Computed values

Formula	Symmetry	System	Method	Remark	Result	measured
CoB(110) slab	I41/amd, no. 141	t_film = 6.2 Å	PBEsol	-	work function 5.38 eV	-
hcp Ni	-	substitutional gold dopant, on 1 of 36 sublattice sites	PBEsol+DMFT	-	largest lasting moment of a d shell in the paramagnet 0.350 μB; largest instantaneous moment of a d shell 1.044 μB	-
Cu2O3	Fdd2, no. 43	-	r2SCAN+D3(BJ)	doubtful: it relaxed to a cell whose proportions differ from the given one's by over 8%	formation energy -0.55 eV per atom	-
TaHf3Sc4N8	R-3m, no. 166	molybdenum-on-hafnium substitution, on 1 of 6 sublattice sites	HSEsol	-	density of states within about 0.4 eV of the Fermi level 0.212 states/eV per atom	-
In2AlNP2	Imm2	(010) surface, 3.9 Å film	PBEsol	-	electron affinity 3.95 eV	-
VKS2O8	R-3, no. 148	neutral vanadium self-interstitial, 36-atom simulation cell	r2SCAN+D3(BJ)	-	net spin moment of the cell 11 μB; largest spin moment on one atom 2.269 μB	-
γ-GdH3	-	neutral hydrogen vacancy (12-fold site), 24-atom cell, Gd-rich growth conditions	PET-OMat-S (machine-learned potential)	-	formation energy -0.09 eV	-
SrCl4(100) slab	P-1, no. 2	t_film = 10.2 Å	PBEsol+D3(BJ)	-	electron affinity 4.85 eV	-
Pt3HfSe8	C2/m, no. 12	-	r2SCAN	-	computed smallest direct gap 0.706 eV	-
MgCa4Te5(11-20) slab	R-3m, no. 166	t_film = 8.8 Å	rSCAN	-	computed band gap 2.08 eV	-
SnGa2MgN4	Pm, no. 6	neutral magnesium antisite on the tin site, 32-atom simulation cell	PBEsol	doubtful: the moment doesn't fit the electron count, so bands are partly filled on this k-mesh	net spin moment of the cell 1.864 μB; largest spin moment on one atom 0.515 μB	-
SnSr2O4	P42/ncm, no. 138	-	B3PW91	-	computed widest gap near the Fermi level 4.799 eV; computed gap between filled and empty levels 4.799 eV	SnSr2O4 (Cmce): optical gap 4.6 eV (roughly, at an unstated temperature, by optical absorption)
RhMnCaP2(100) slab	I-4m2, no. 119	t_film = 3.9 Å	PBEsol	-	mean distance to the nearest neighbour 2.405 Å; distance between the film's outermost nuclei 2.787 Å; shortest distance between two atoms 2.261 Å	-
GaInSSe	P2/m, no. 10	-	PBEsol	-	hole mass (harmonic mean over directions) 0.512 m_e; shear modulus (Hill average) 18.18 GPa; Young's modulus (Hill average) 44.59 GPa; Poisson's ratio (Hill average) 0.226; longitudinal speed of sound in a polycrystal 3.129 km/s	-
In2AlN3	Cm	neutral In vacancy (site 2 of 4), 36-atom cell	PBEsol	-	net spin moment of the cell 2.928 μB; largest spin moment on one atom 0.436 μB	-
AgScLa2(110) slab	P4mm, no. 99	t_film = 10.0 Å	r2SCAN+SOC	doubtful: it includes the strain energy of another functional's geometry	surface energy 0.79 J/m²	-